Simulation summary

Task: estimate the rSCAN result for GaAlSb2 (P-4m2) (+1.2% biaxial strain in the (001) plane).
Answer: conduction-band effective mass 0.12 m_e

Q: What does revPBE give for PbTe (Fm-3m, No. 225) (on the lattice of CaTe)?
A: The theoretical energy band gap is 0.83 eV.
As measured, unstrained PbTe (Fm-3m) has a band gap of 0.3 eV (approximate).

Task: estimate the mBJ result for antifluorite Li2Te (Fm-3m) (+2.4% uniaxial strain along [111]).
Answer: theoretical minimum direct band gap 4.229 eV

Task: estimate the DFT (LDA) result for ZnSc (Fd-3m, No. 227).
Answer: V/N 17.1 A^3/atom
Measurements on ZnSc (Pm-3m) find a volume of 18.80 Å³/atom (diffraction).

Task: estimate the WC result for cubic perovskite CaCsF3 (Pm-3m, No. 221).
Answer: theoretical energy band gap 7.21 eV

Task: estimate the rigid-ion Morse (force field) result for Ruddlesden-Popper Ba2SnO4 (I4/mmm).
Answer: V/N 16.4 A^3/atom
Experimentally, it has a volume of 16.17 Å³/atom (diffraction).

Q: What does DFT-PBEsol give for rhombohedral GeTe (at 1.5 GPa)?
A: The K_0 is 53 GPa.
In experiments on GeTe (R3m) at ambient pressure, the bulk modulus is 49.9 GPa.

Task: estimate the DFT-PBEsol result for AlRhLi2 (F-43m, No. 216).
Answer: C44 60.93 GPa, Voigt-Reuss-Hill Poisson ratio ν_VRH 0.302, v_L (polycrystal) 5.575 km/s, transverse wave speed c_T in a polycrystalline solid 2.969 km/s and Θ_D (elastic) 419.3 K

Q: What does DFT-PBEsol give for tetragonal TiH2 (+2.25% shear strain between [001] and [110])?
A: The bulk resistivity at room temperature is 23.5 micro-ohm cm.
Measurements on unstrained TiH2 (Fm-3m) find a resistivity of 71 μΩ cm (polycrystal, 298 K, AC impedance at 10 Hz).

Task: estimate the CHGNet 0.3.0 (machine-learned potential) result for fluorite-type Ga2Au.
Answer: lowest optical phonon frequency at Γ (imaginary shown as negative) 70.33 cm-1

Task: estimate the PET-OMAD-S (machine-learned potential) result for Sn7Ge (P-43m).
Answer: heat of formation 0.02 eV/atom

Task: estimate the DFT (r2SCAN) result for B2 CdCa (Pm-3m, No. 221).
Answer: electron-phonon mass enhancement parameter λ 0.353 and electron mean free path λ (300 K) 10.04 nm

Q: What does DFT-PBEsol give for B32 GaLi (-2% biaxial strain in the (001) plane)?
A: The crystal density is 4.457 g/cm3.

Q: What does PET-MAD-S 1.6 (machine-learned potential) give for cubic K3Sb (Fm-3m)?
A: The V/N is 37.4 A^3/atom.
When K3Sb (Fm-3m) is measured, the volume is 38.29 Å³/atom (diffraction).

Q: What does DFT (LDA) give for AgPt (R-3m, No. 166) (on the lattice of PtCu)?
A: The mean density of states in a window of roughly ±0.2 eV centred on E_F is 0.381 states/eV per atom and the average v_F is 8.348 10⁵ m/s.

Task: estimate the PBE+D3(BJ) result for Al4Sb3P (P-43m, No. 215).
Answer: heat of formation -0.17 eV/atom

Q: What does DFT (LDA) give for Au (Fm-3m, No. 225) (-2% biaxial strain in the (001) plane)?
A: The mean density of states in a window of roughly ±0.2 eV centred on E_F is 0.285 states/eV per atom, the average v_F is 13.39 10⁵ m/s, the direction-averaged Drude plasma frequency is 8.964 eV, the ħω_p,ab is 8.962 eV, the c-axis Drude plasma frequency is 8.967 eV and the (ρλ)_avg over directions is 8.326 10⁻¹⁶ Ω m².
As measured, unstrained Au (Fm-3m) has a plasma energy of 8.9 eV (Drude fit with constant interband permittivity), a plasma energy of 9.1 eV (Drude model parameter) and a plasma energy of 9 eV (approximate, Drude plasma energy).

Task: estimate the WC result for cubic K3Bi (Fm-3m) (on the lattice of K3Sb) (remark: doubtful).
Answer: hole effective mass m_h* harmonically averaged over directions 0.249 m_e

Q: What does HSE06@PBE give for AlIn2P2As (P3m1, No. 156)?
A: The theoretical energy band gap is 1.77 eV.

Q: What does DFT-PBEsol give for rock-salt TaC (Fm-3m, No. 225) (+0.5% biaxial strain in the (001) plane) (remark: without LO-TO splitting)?
A: The maximum zone-center phonon frequency (no LO-TO splitting) is 568 cm-1.

Task: estimate the PET-OMAD-S (machine-learned potential) result for B3 ZnO (+1.5% biaxial strain in the (111) plane).
Answer: V/N 12.0 A^3/atom
As measured, unstrained ZnO (P63mc) has a volume of 11.80 Å³/atom (diffraction).

Task: estimate the PET-MAD-S 1.6 (machine-learned potential) result for TaKO3 (Pm-3m, No. 221) (+1.5% biaxial strain in the (001) plane, other dimensions held).
Answer: strain energy 8.026 meV atom⁻¹ and average of the two in-plane principal stresses (tension taken as positive) 6.534 GPa

Task: estimate the MACE-MPA-0 (machine-learned potential) result for B1 ScS (at 4 GPa) (remark: without LO-TO splitting).
Answer: maximum zone-center phonon frequency (no LO-TO splitting) 310 cm-1

Q: What does DFT-PBEsol give for AlB2-type YB2?
A: The ρλ figure of merit for basal-plane transport is 10.17 10⁻¹⁶ Ω m² and the ρλ along the c-axis is 14.19 10⁻¹⁶ Ω m².

Q: What does PET-OMAD-S (machine-learned potential) give for hcp Re (P63/mmc, No. 194) (remark: without LO-TO splitting)?
A: The maximum zone-center phonon frequency (no LO-TO splitting) is 147 cm-1.

Q: What does PBEsol+D3(BJ) give for BeLiAs (P4/nmm, No. 129)?
A: The theoretical energy band gap is 1.28 eV.

Task: estimate the DFT-PBEsol result for D022 Al3Ti (+1.6% uniaxial strain along [001], other dimensions held).
Answer: ρλ figure of merit for basal-plane transport 14.03 10⁻¹⁶ Ω m², ρλ along the c-axis 15.71 10⁻¹⁶ Ω m², strain energy 2.715 meV atom⁻¹ and uniaxial stress σ (positive in tension) 3.582 GPa

Q: What does DFT (LDA) give for zinc-blende CdS (F-43m)?
A: The Hill-averaged shear modulus G_H is 18.20 GPa, the E_Hill is 50.11 GPa, the C11 is 80.78 GPa, the C12 is 61.01 GPa, the C44 is 27.37 GPa and the largest normal-mode wavenumber at the simulation cell's Brillouin-zone center is 295.5 cm-1.
Experiment gives CdS (P63mc) a shear modulus of 15 GPa. Experiment gives CdS (hexagonal, P63mc) a Young's modulus of 42 GPa (polycrystal, 293 K).

Q: What does DFT (r2SCAN) give for α-Hf?
A: The bulk resistivity at room temperature is 27.4 micro-ohm cm.
When Hf (P63/mmc) is measured, the resistivity is 29.4 μΩ cm (273 K, printed as conductivity).

Q: What does PET-OMAD-S (machine-learned potential) give for In4P3As (R3m)?
A: The K_0 is 62 GPa.

Q: What does DFT-PBEsol give for Cd2MgTe3 (P3m1, No. 156)?
A: The heat of formation is -0.52 eV/atom.

Q: What does PET-MAD-S 1.6 (machine-learned potential) give for SnTiC2 (P-4m2, No. 115) (remark: without LO-TO splitting)?
A: The maximum zone-center phonon frequency (no LO-TO splitting) is 618 cm-1.